Simulation summary

WMoS2Se2, sheet, +3.2% uniaxial strain along a shortest lattice vector / PBE / in-plane transverse strain: -0.739 %
SrZrO$_2$Se (P4/mmm) / GW (G0W0 from LDA) / theoretical E$_g$: 3.05 eV
SnSi5 (P3m1), +2.4% shear strain between [0001] and [11-20] / r2SCAN (remark: without LO-TO splitting) / highest-frequency Γ mode without LO–TO splitting: 494 1/cm
ordered W$_{0.75}$Mo$_{0.25}$ (P2/m) / AM05 / density of states within about 0.2 eV of the Fermi energy: 0.489 states/eV per atom / mean carrier speed at the Fermi energy: 7.262 10⁵ m/s
Se (selenium) (Pbam) / PBE+D3 / V/N: 22.8 A^3/atom; vs measured: Se (P21/c): volume 28.47 Å³/atom (173 K, diffraction)
zinc-blende ZnS / GW (G0W0 from PBE) / theoretical E$_g$: 3.15 eV; vs measured: band gap 3.54 eV (zincblende, 300 K, direct)
GaAl$_2$N$_2$As (Imm2) / LDA / theoretical E$_g$: 0.00 eV
wurtzite gallium phosphide (P6$_3$mc) / vdW-DF-C09 / V/N: 20.7 A^3/atom; vs measured: GaP (F-43m): volume 20.24 Å³/atom (diffraction)
Mg$_2$Zn$_2$S$_3$Se (Amm2), -2% biaxial strain in the (100) plane / optB88-vdW / harmonic mean of the directional hole effective masses: 0.537 mₑ / strain energy per atom: 6.213 meV per atom / ⟨σ$_∥$⟩ (tension positive): -2.097 GPa
Zn$_6$SSe$_5$ (R3) / PBEsol / incompressibility: 67 GPa
WNb$_3$STe$_7$ (Pm) / r2SCAN+rVV10 / average nearest-neighbor distance at the 8-coordinate Nb site: 2.843 Å
Ag (silver) / r2SCAN / incompressibility: 104 GPa; vs measured: bulk modulus 105 GPa
LaAlTa2O8 (C2), +1% biaxial strain in the (100) plane / PBE (remark: doubtful) / harmonic mean of the directional hole effective masses: 2.850 mₑ
InAl$_2$N$_3$ (Cm), -1.6% biaxial strain in the (100) plane / PBE / V/N: 12.0 A^3/atom
MnFe2Co (P2/m), -1% biaxial strain in the (001) plane / r2SCAN / net spin moment: 2.57 μB/atom
BaZrTe3 (P63/mmc) / PET-MAD-S 1.6 (machine-learned potential) / formation energy: -1.43 eV/atom